DFT results

hexagonal Zr-Au-Al compound ZrAu2Al [P63/mmc], -0.8% biaxial strain in the (0001) plane by PBEsol -> atomic volume 17.9 Å³/atom
Ta12RhAuSb2 [Pmm2], +0.8% biaxial strain in the (001) plane by r2SCAN -> atomic volume 18.1 Å³/atom
tetragonal Co-Ni-Hg compound CoNi2Hg [P4/mmm] by WC -> atomic volume 12.8 Å³/atom
tetragonal BeCdSiO4 [I-4] by SevenNet-0+D3(BJ) (machine-learned potential) -> atomic volume 11.4 Å³/atom
MgMnCu2N [P4/mmm] by TM -> atomic volume 12.0 Å³/atom
GaBP2 [P3m1], +0.8% biaxial strain in the (11-20) plane by PBEsol -> atomic volume 15.8 Å³/atom
monoclinic Y2CoMnCSi2 [Cm], -1% uniaxial strain along [001] by SevenNet-0 (machine-learned potential) -> atomic volume 15.8 Å³/atom
NaUO4 [R-3m] by r2SCAN -> atomic volume 13.3 Å³/atom; vs measured: volume = 13.28 Å³/atom (diffraction)